{"formula": "BeCu₂ZrS₄", "sg": "I4̄2m", "xc": "HSE06", "calculated minimum direct band gap [eV]": 2.333}
{"formula": "SnPtS₄", "sg": "P3m1", "xc": "B3LYP", "calculated minimum direct band gap [eV]": 2.620}
{"formula": "C₁₄H₁₈Br₂At₂N₂", "sg": "P1̄", "case": "-0.75% uniaxial strain along [100]", "xc": "B1WC", "calculated minimum direct band gap [eV]": 3.488}
{"formula": "C10H10Cl4N2Pt", "sg": "C2/m", "case": "at 6 GPa", "xc": "rev-vdW-DF2", "calculated minimum direct band gap [eV]": 0.952}
{"formula": "C₈H₈N₂Se₂", "sg": "C2/c", "case": "at 3 GPa", "xc": "GW (G0W0 from PBEsol)", "calculated minimum direct band gap [eV]": 2.197}
{"formula": "Cu₄In₄Se₇S", "sg": "Imm2", "case": "-3.6% uniaxial strain along [010], other dimensions held", "xc": "HSE06", "calculated minimum direct band gap [eV]": 0.758}
{"formula": "Ba₆As₃P", "sg": "Cm", "xc": "r2SCAN0", "calculated minimum direct band gap [eV]": 1.669}
{"formula": "NaCaHfNbO₆", "sg": "F4̄3m", "xc": "HSE06@PBE", "calculated minimum direct band gap [eV]": 4.439}
{"formula": "TCNE", "sg": "P2₁/c", "case": "at 4 GPa", "xc": "HSE03", "calculated minimum direct band gap [eV]": 2.558}
{"formula": "Pb₂AuCuS₂F₂", "sg": "P4̄m2", "xc": "HSE06", "calculated minimum direct band gap [eV]": 2.216, "mh* (harmonic average over directions) [m_e]": 0.683}
{"formula": "chalcopyrite zinc silicon diphosphide", "sg": "I4̄2d", "xc": "GW (G0W0 from r2SCAN)", "calculated minimum direct band gap [eV]": 2.057, "experimental value": "smallest direct gap = 2.96 eV (chalcopyrite, 298 K, at Gamma)"}
{"formula": "Sr₂HgAsSb", "sg": "Cmc2₁", "case": "+0.5% biaxial strain in the (001) plane", "xc": "r2SCAN", "calculated minimum direct band gap [eV]": 0.185}
{"formula": "ThOI₂", "sg": "R3m", "xc": "revM11", "calculated minimum direct band gap [eV]": 7.450}
{"formula": "BeSe2", "sg": "Pnnm", "case": "at 6 GPa", "xc": "HSE06", "calculated minimum direct band gap [eV]": 1.192}
{"formula": "tin(II) sulfide", "sg": "P2₁/m", "xc": "HSE06", "calculated minimum direct band gap [eV]": 1.314, "experimental value": "SnS (orthorhombic puckered-layer (Pmcn), Pnma): smallest direct gap = 1.28 eV (300 K, polarized reflection/transmission)"}
{"formula": "C₄H₅F₂NO₂", "sg": "P2₁/c", "xc": "HSE06+D3(BJ)", "calculated minimum direct band gap [eV]": 7.269}
{"formula": "cotunnite hafnium dioxide", "sg": "Pnma", "xc": "QSGW", "calculated minimum direct band gap [eV]": 5.744, "median optical transition energy [eV]": 11.42, "experimental value": "HfO2 (phase not stated): smallest direct gap = 5.9 eV"}
{"formula": "RbLiSe", "sg": "P4/nmm", "xc": "r2SCAN+D3(BJ)", "calculated minimum direct band gap [eV]": 3.136}
{"formula": "RbAuF6", "sg": "R-3", "xc": "WC", "calculated minimum direct band gap [eV]": 2.412}
{"formula": "CsIF2", "sg": "R-3m", "xc": "HSE06", "calculated minimum direct band gap [eV]": 3.941}
{"formula": "MgCd3Zn2S6", "sg": "Cm", "xc": "TPSSh", "calculated minimum direct band gap [eV]": 2.473}
{"formula": "CdTe2O5", "sg": "C2/c", "xc": "r2SCANh", "calculated minimum direct band gap [eV]": 3.547}
{"formula": "Ca2MgS3", "sg": "P-3m1", "xc": "MN15-L", "calculated minimum direct band gap [eV]": 3.972}
{"formula": "In₂HfBr₅I", "sg": "I4mm", "xc": "LDA", "calculated minimum direct band gap [eV]": 2.532}